Computed values

At the r2SCAN level, Sr3ZrTi2O9 in P4/mmm (+1% biaxial strain in the (110) plane) shows an effective mass of electrons of 0.69 m0.
According to PW91, MgCdCo₄O₆ in P3m1 (+2.25% biaxial strain in the (0001) plane) has a largest atomic spin magnetic moment of 2.614 μ_B.
According to PET-OMAD-S (machine-learned potential), K3Cl2Br in I4/mmm (+2% uniaxial strain along [110]) has a lowest zone-center optical phonon frequency (negative if imaginary) of 39.37 1/cm.
In experiments on NaF (Fm-3m), the highest zone-centre phonon is 250.5 cm⁻¹. According to PBE, rock-salt sodium fluoride in Fm3̄m (remark: without LO-TO splitting) has a highest optical phonon frequency at Γ of 226 1/cm.